Computed values

PBEsol predicts that monoclinic Al9Pt2 (P21/c, monoclinic) has a volume of 16.3 A^3/atom.

r²SCAN+D3(BJ)-ATM predicts that Bi on the As site (site 2 of 3) in rhombohedral ordered GaP0.4As0.6 (R3m, rhombohedral) (1 in 12) (remark: doubtful: it includes the strain energy of another functional's geometry) has a substitution energy of 1.62 eV.

r2SCAN gives N substituting for O in cubic ReO3 (Pm-3m) (1 in 24) a substitution energy of 2.87 eV.

PBEsol gives monoclinic BaCO3 (barium carbonate) (C2/m, monoclinic) a separation of the closest pair of atoms of 1.282 angstrom.

PBEsol predicts that the (11-20) face of trigonal Cd2AsBr (P3m1, trigonal) (6.2 Å film) has an electron affinity of 4.72 eV.

optB88-vdW gives the (0001) face of trigonal Co2Fe (P-3m1, trigonal) (18.5 Å film) a D(E) averaged from about 0.2 eV below to about 0.2 eV above E_F of 1.245 states/eV per atom, a spin polarization ratio near the Fermi energy of -69.59 % and a max. atomic spin moment m_s of 2.482 Bohr magnetons.

PBEsol gives Mg2GeSiN4 (P21) a formation enthalpy of -0.97 eV per atom.

HSE06 predicts that tetragonal In3ScTe4 (I-42m, tetragonal) (remark: doubtful: the step to a band edge, which was taken from another method's bands, may not hold here) has a computed VBM–CBM gap of 0.42 eV.

PBE predicts that tetragonal ordered Al0.5In0.5P (P-4m2, tetragonal) has a volume of 23.4 A^3/atom.

r2SCAN predicts that orthorhombic RbCsClI (Cmm2, orthorhombic) has a computed VBM–CBM gap of 4.44 eV.

HSE06@PBE gives the (110) surface of chalcopyrite MgSiN2 (I-42d) (6.5 Å film) a computed minimum direct band gap of 3.982 eV. In experiments on MgSiN2 (Pna21), the smallest direct gap is 6.35 eV (film, optical transmittance).

LDA gives a 2D form of hexagonal BN (boron nitride) (P-6m2, hexagonal) (1 layer) an ionization potential of 6.07 eV.

optB88-vdW gives a (11-20)-oriented slab of AlBN2 (about 7 Å thick (on the ordered crystal's own axes), with In for the outermost Al) an ionization potential of 4.35 eV.

PBE gives a neutral vacant C site in rhombohedral WTiCAl (R3m, rhombohedral) (28-atom cell) a D(E) averaged from about 0.4 eV below to about 0.4 eV above E_F of 0.627 states/eV per atom.

PBEsol gives a (100)-oriented slab of TiSi (titanium monosilicide) (about 11 Å thick, with Hf for the outermost Ti) an average distance from each atom to its closest neighbor of 2.648 angstrom, a geometric thickness (center to center of the outermost atoms) of 9.386 angstrom and a distance from a substituent to the closest unsubstituted atom of the slab of 2.718 angstrom.

r2SCAN predicts that Sc2AlIn3N6 (P2/m) has a volumetric mass density of 6.520 g/cm3, an average distance from each atom to its closest neighbor of 2.207 angstrom, an a of 5.546 angstrom, a b-axis lattice constant of 3.199 angstrom, a c of 7.830 angstrom and an angle between the a and c axes of the conventional cell of 90.19 degrees.

PBEsol predicts that Ge on the As site (next to 3 Ga and 1 In) in orthorhombic Ga2InAs3 (Imm2, orthorhombic) (1 in 15) has a substitution energy of 1.09 eV.

BLYP predicts that the (11-20) face of trigonal Ga2CO (P3m1, trigonal) (5.0 Å film) (remark: doubtful) has a D(E) averaged from about 0.2 eV below to about 0.2 eV above E_F of 0.173 states/eV per atom.

PBE0@PBE gives the (11-20) face of rhombohedral perovskite caesium germanium bromide (8.0 Å film) a computed VBM–CBM gap of 4.12 eV.

RPBE gives wurtzite aluminium nitride (P63mc, hexagonal) a volume of 10.8 A^3/atom. As measured, it has a volume of 10.43 Å³/atom (diffraction).

PBEsol predicts that Nb on the W site in tetragonal strontium nickel tungstate (1 in 4) has a total spin moment m_s of the cell of 7.001 Bohr magnetons and a max. atomic spin moment m_s of 1.455 Bohr magnetons.

r²SCAN+rVV10 gives a sheet of 2H-WS2 (P63/mmc) (1 layer) a formation enthalpy of -0.91 eV per atom.

rev-vdW-DF2 gives a (001)-oriented slab of GaAu (about 9 Å thick) a computed VBM–CBM gap of 0.00 eV.

HSE06@PBE gives a 2D form of monoclinic Nb2LiNaBr12 (Pc, monoclinic) (2 layers) (remark: doubtful) an ionization potential of 7.35 eV.

PBE+D3(BJ) gives a 2D form of romarchite (stannous oxide) (3 layers) a cleavage energy E_cl of 0.59 J/m2.

PBEsol predicts that the (10-10) face of trigonal Sn4CuAu3 (P-3m1, trigonal) (7.4 Å film) has an average distance from each atom to its closest neighbor of 2.681 angstrom, a slab thickness between the outermost nuclei of 5.863 angstrom and a separation of the closest pair of atoms of 2.599 angstrom.

r²SCAN+rVV10 gives a sheet of GeSb2Te4 (R3m) (1 layer) a computed VBM–CBM gap of 0.53 eV.

PET-MAD-S 1.6 (machine-learned potential) gives orthorhombic AuPd3Ca2Si4 (C222, orthorhombic) a shear sound speed (polycrystalline) of 2.534 km s⁻¹ and a θ_D^el of 324.1 K.

LDA predicts that the (11-20) face of rhombohedral ordered Si0.5Ge0.25Sn0.25 (R3m, rhombohedral) (4.1 Å film, hydrogen-capped) has a computed VBM–CBM gap of 2.06 eV.

r2SCAN gives Zr on the Nb site in orthorhombic NbTa2Si6 (C222, orthorhombic) (1 in 4) a D(E) averaged from about 0.4 eV below to about 0.4 eV above E_F of 0.283 states/eV per atom.

PBEsol predicts that the (010) surface of YSc2InAlN5 (Imm2) (4.6 Å film) has a specific surface energy of 0.98 J/m2.

PBEsol predicts that chalcopyrite AgGaS2 (I-42d) has a volume of 21.2 A^3/atom. In experiments on AgGaS2 (I-42d), the volume is 21.15 Å³/atom (diffraction).